First-principles data

InSbSTe2 (R3m) / PBE+D3(BJ) / formation energy -0.28 eV/atom
rocksalt niobium(IV) carbide / DFT-r2SCAN / volume 11.3 Å³/atom; vs experiment: volume = 11.16 Å³/atom (diffraction)
TiPtSiGe (Pmn21, No. 31), (100) facet, 7.2-Å-thick slab / DFT-PBE / density of states within about 0.2 eV of the Fermi level 0.772 states/eV per atom
Heusler MnCo2Sb, (110) facet, 6.3-Å-thick slab / r2SCAN+rVV10 / net magnetic moment 1.47 μB/atom
InGaSeTe (Cm, No. 8), sheet, 3 layers thick / HSE06@PBE / calculated band gap 1.18 eV
LaY2 (P-6m2, No. 187) / PET-OMat-S (machine-learned potential) / lowest optical phonon at the zone centre (negative if imaginary) 31.55 cm⁻¹
L12 TiPd3 (Pm-3m, No. 221), neutral O interstitial, in the titanium-rich limit, using a cell of 32 atoms / DFT-PBE (remark: doubtful: it includes the strain energy of another functional's geometry) / formation energy 0.05 eV
KNaPb7 (P3m1) / PET-OMAD-S (machine-learned potential) (remark: doubtful: it relaxed to a cell whose proportions differ from the given one's by over 8%) / bulk modulus 24 GPa
tiemannite (mercuric selenide), (110) facet, 11.1-Å-thick slab / DFT-HSE06 / calculated band gap 0.95 eV; vs experiment: bulk HgSe (F-43m): band gap = 0.0 eV (zero-gap material)
LaCuAl3 (I4mm, No. 107), (100) facet, 8.5-Å-thick slab / DFT-PBEsol / work function 3.97 eV
InGaAlP3 (Imm2, No. 44) / PBE+D3(BJ) (remark: doubtful: it includes the strain energy of another functional's geometry) / formation energy -0.39 eV/atom
rutile TiO2 (P42/mnm) / optB86b-vdW (remark: doubtful: it includes the strain energy of another functional's geometry) / formation energy -3.28 eV/atom; vs experiment: formation enthalpy = -945 kJ/mol, or -3.26 eV/atom (rutile, 298 K)
Ga2AlN3 (Cm, No. 8), neutral Al self-interstitial, supercell of 36 atoms / DFT-PBEsol / net spin moment of the cell 0.999 μB / largest spin moment on one atom 0.210 μB
Pt3Se2S4, sheet / DFT (LDA) / electron affinity 4.66 eV
InGa3O6 (Cm), neutral In-on-Ga antisite (site 2 of 3), 30-atom cell, from the pure elements / TPSS (remark: doubtful: it includes the strain energy of another functional's geometry) / formation energy 1.74 eV
NaCl-type tin(II) selenide / DFT-r2SCAN / volume 27.2 Å³/atom; vs experiment: volume = 27.27 Å³/atom (diffraction)
ordered Sn0.5Ge0.5 (P63/mmc, No. 194), (10-10) facet, 14.2-Å-thick slab / DFT-r2SCAN / work function 4.46 eV
ordered PtGe0.5Si0.5, (100) film, t_film ≈ 8 Å, surface ∥ parent {110}_tet, Sn replacing the outermost Ge / DFT-PBE / work function 4.30 eV
Co (Fm-3m), (111) surface, 8.0 Å film / revPBE / density of states within about 0.2 eV of the Fermi level 0.740 states/eV per atom / spin polarisation near the Fermi level -61.44 % / largest spin moment on one atom 1.692 μB
ordered Sc0.5Al0.5N (R-3m, No. 166), Si substitutional on N, Si doping level: 25% / DFT-r2SCAN / calculated gap between filled and empty levels 0.000 eV
wurtzite MgTe (P63mc), (10-10) surface, 4.0 Å film / DFT-PBEsol / electron affinity 2.97 eV
HfSTe (P3m1, No. 156), sheet, 5 layers thick / DFT (LDA) (remark: doubtful) / work function 5.07 eV
NiPS4 (C2/m), sheet, 2 layers / rVV10 / net magnetic moment 0.16 μB/atom
YSc3In2N6 (C2/m, No. 12) / DFT (LDA) / hole mass (harmonic mean over directions) 0.482 m_e
ordered Ta0.5Nb0.5Al3 (C2/m, No. 12), neutral vacancy on the Al sublattice (next to 8 Al, 3 Nb and 1 Ta), relative to the pure elements, supercell of 24 atoms / PET-OMAD-S (machine-learned potential) / formation energy 2.13 eV
ZrHfTiGeO8 (Pm, No. 6) / DFT-r2SCAN / volume 18.3 Å³/atom
BaCaGa4P4 (P-3m1, No. 164), (11-20) facet, 7.9-Å-thick slab / DFT-PBE / mean distance to the nearest neighbour 2.465 Å / distance between the film's outermost nuclei 6.738 Å / shortest distance between two atoms 2.293 Å
ordered Zr0.5Ti0.5O2 (I-4m2, No. 119), -1% biaxial strain in the (001) plane / r2SCAN0 / calculated widest gap near the Fermi level 5.003 eV / calculated gap between filled and empty levels 5.003 eV; vs experiment: unstrained Zr0.5Ti0.5O2 (alloy, Pbcn): band gap = 3.65 eV (diffuse reflectance at room temperature)
Fe2CoNiB2 (Fmm2, No. 42), (110) facet, 3.5-Å-thick slab / DFT (LDA) / work function 4.91 eV
zincblende Si0.5Ge0.5 (F-43m, No. 216), (110) facet, slab thickness 9.8 Å, H-passivated / HSE06@PBE / ionization energy 4.85 eV
BiSb3Se2Te4 (Cm, No. 8), neutral vacancy on the Te sublattice (site 3 of 4), supercell of 30 atoms / PBE+D3(BJ) / mean outward shift of the defect site's first shell of neighbours -0.140 Å / largest shift of a host atom 0.150 Å
TaVO5 (P21/m), (010) surface, 5.6 Å film / PET-OMAD-S (machine-learned potential) / surface energy 0.56 J/m2